| compound | symmetry | case | functional | remark | ω_max(Γ) [cm⁻¹] | expt. |
|---|---|---|---|---|---|---|
| SnInTa6 | Pm-3, No. 200 | - | SevenNet-l3i5 (machine-learned potential) | without LO-TO splitting | 174 | - |
| TaCo4Au | F-43m | - | r²SCAN | doubtful; without LO-TO splitting | 330 | - |
| GaMnSi | Pnma, No. 62 | - | MACE-MPA-0 (machine-learned potential) | without LO-TO splitting | 346 | - |
| YPO4 | I4_1/amd, No. 141 | - | GGA-PBEsol | without LO-TO splitting | 726 | highest zone-centre phonon = 1056 cm⁻¹ (295 K, micro-Raman) |
| NaKCsAs | P-3m1, No. 164 | - | GGA-PBEsol | without LO-TO splitting | 161 | - |
| Ti3SiC | Cmcm, No. 63 | - | SevenNet-l3i5 (machine-learned potential) | without LO-TO splitting | 589 | - |
| H-type La2Si2O7 | P-1 | +1.5% uniaxial strain along [010] | r²SCAN | without LO-TO splitting | 1027 | - |
| Pb2CaS3 | I4/mmm, No. 139 | - | PET-OMAD-S (machine-learned potential) | without LO-TO splitting | 221 | - |
| GaRuF6 | R-3, No. 148 | - | GGA-PBEsol | without LO-TO splitting | 610 | - |
| UCs2O2Cl4 | C2/m, No. 12 | (001)-plane biaxial strain: +2.25% | GGA-PBEsol | without LO-TO splitting | 887 | unstrained UCs2O2Cl4 (C2/m): highest zone-centre phonon = 922 cm⁻¹ (infrared spectroscopy) |
| FeSc2Mg | P4/mmm, No. 123 | - | GGA-PBEsol | without LO-TO splitting | 284 | - |
| CoRuCaO6 | P-31m, No. 162 | - | PET-OMat-S (machine-learned potential) | without LO-TO splitting | 624 | - |
| TiHfSi2O8 | I-4m2, No. 119 | in the HfSnSi2O8 lattice | GGA-PBEsol | without LO-TO splitting | 988 | - |
| CdLi2SiSe4 | I-42m, No. 121 | - | GGA-PBEsol | without LO-TO splitting | 437 | - |
| WNb5HfN7 | I4mm, No. 107 | - | MACE-MPA-0 (machine-learned potential) | without LO-TO splitting | 590 | - |
| Mn3SnN | Cmcm | - | r²SCAN | doubtful: it relaxed to a cell whose proportions differ from the given one's by over 8%; without LO-TO splitting | 551 | - |
| FeCoNi3 | Imm2 | - | PET-OMat-S (machine-learned potential) | without LO-TO splitting | 268 | - |
| AlGeNO2 | Imma, No. 74 | - | SevenNet-l3i5+D3(BJ) (machine-learned potential) | without LO-TO splitting | 836 | - |
| Ge6STe5 | C2/m, No. 12 | - | MACE-MPA-0 (machine-learned potential) | without LO-TO splitting | 186 | - |
| Zn4CdS3Te2 | Imm2, No. 44 | - | PET-OMAD-S (machine-learned potential) | without LO-TO splitting | 295 | - |
| Hf3RuCoSi4 | Cm, No. 8 | - | PET-OMat-S (machine-learned potential) | without LO-TO splitting | 459 | - |
| PbSrBa | P4/nmm, No. 129 | - | HISS | without LO-TO splitting | 133 | - |
| ScCuO3 | R-3c | - | GGA-PBEsol | without LO-TO splitting | 632 | - |
| RbBrCl2 | R-3m | - | PET-OMAD-S (machine-learned potential) | without LO-TO splitting | 272 | - |
| SnNa2H5F | I4mm, No. 107 | - | SevenNet-0 (machine-learned potential) | doubtful: it relaxed to a cell whose proportions differ from the given one's by over 8%; without LO-TO splitting | 1528 | - |
| Al2LuCNO | R-3m, No. 166 | - | MACE-MPA-0+D3(BJ) (machine-learned potential) | without LO-TO splitting | 743 | - |
| In3KI4 | Cmmm, No. 65 | - | r²SCAN | without LO-TO splitting | 112 | - |
| ZnPtSr2 | R3m, No. 160 | - | GGA-PBEsol | without LO-TO splitting | 194 | - |
| PdNbNO | P4/nmm, No. 129 | - | HSE | without LO-TO splitting | 653 | - |
| Sn5Fe4Si3 | C2, No. 5 | - | MACE-MPA-0 (machine-learned potential) | without LO-TO splitting | 350 | - |
| HfC | Fm-3m, No. 225 | in the TiC lattice | optB88-vdW | without LO-TO splitting | 618 | - |
| KCsP3 | Fmmm, No. 69 | - | PET-MAD-S 1.6 (machine-learned potential) | without LO-TO splitting | 522 | - |